When In3P2As in Pmn2_1, #31 is calculated with GFN1-xTB (tight binding), the Hill-averaged shear modulus G_H is 20.90 GPa, the VRH Young's modulus is 56.39 GPa, the maximum phonon frequency at Γ (simulation cell) is 348.2 cm^-1, the energy relative to the ordered Pmm2 structure is 4.121 meV atom⁻¹, the Hill-averaged Poisson ratio is 0.349 and the theoretical Vickers hardness (H_v, empirical model) is 3.155 GPa.
When ZrHf2Nb2N5 in R3m, #160 is calculated with PET-OMAD-S (machine-learned potential), the Hill-averaged shear modulus G_H is 140.4 GPa, the VRH Young's modulus is 357.6 GPa, the elastic modulus C11 is 436.2 GPa, the elastic modulus C12 is 145.0 GPa, the elastic modulus C13 is 204.3 GPa and the elastic modulus C33 is 388.6 GPa.
When orthorhombic barium indate (under uniaxial strain of +2% in the [100] direction) is calculated with GGA-PBEsol, the lattice parameter a is 16.86 Å, the unit-cell parameter b is 6.084 Å, the c-axis length is 5.923 Å, the volumetric mass density is 6.388 g/cm3, the mean nearest-neighbour (NN) spacing is 2.211 Å and the distance from indium to the closest atom in its first coordination shell is 2.055 Å. Measurements on Ba2In2O5 (Ima2) find a = 16.754, b = 6.105, c = 5.973 Å (diffraction, on the paper's own axes).
We ran GGA-PBE on SnSi3Ge4 in Amm2, #38 and found that its average volume per atom is 24 Å³/atom.
We ran PET-OMAD-S (machine-learned potential) on TaNb2CN2 in P-6m2, #187 (remark: without LO-TO splitting) and found that its highest-frequency Γ mode without LO–TO splitting is 658 cm^-1.
We ran MS2 on zinc-blende SiGe in F-43m, #216 ((110) biaxial strain, ε = +1.6%) and found that its average volume per atom is 22 Å³/atom.
We ran GGA-PBE on In2TiMoO6 in P4/mmm, #123 and found that its Hill-averaged shear modulus G_H is 71.48 GPa, its VRH Young's modulus is 187.3 GPa, its elastic modulus C11 is 286.2 GPa, its elastic modulus C12 is 108.3 GPa, its elastic modulus C13 is 109.3 GPa and its elastic modulus C33 is 256.0 GPa.
When ScPb2TaO6 in Pmm2, #25 is calculated with DFT-LDA, the calculated E_g is 2.4 eV.
We ran PET-OMAD-S (machine-learned potential) on MgNb3 in Pm-3m and found that its formation enthalpy is 0.3 eV per atom.
When Cd2SSe in R3m, #160 is calculated with DFT-LDA, the average volume per atom is 26 Å³/atom.
We ran GGA-PBEsol on Li2Cu2NCl in Immm, #71 ((010) plane strained biaxially by +1.5%, remaining dimensions unchanged) and found that its mean nearest-neighbour (NN) spacing is 1.942 Å, its distance from lithium to the closest atom in its first coordination shell is 2.001 Å and its d_max from Li to its first coordination shell is 2.027 Å.
We ran GGA-PBEsol on double perovskite Ba2NiMoO6 (remark: not the ground state) and found that its maximum spin magnetic moment on a single atom is 1.611 Bohr magnetons. In the lab, it shows an ordered moment of 2.04 μB (for Ni, neutron powder diffraction).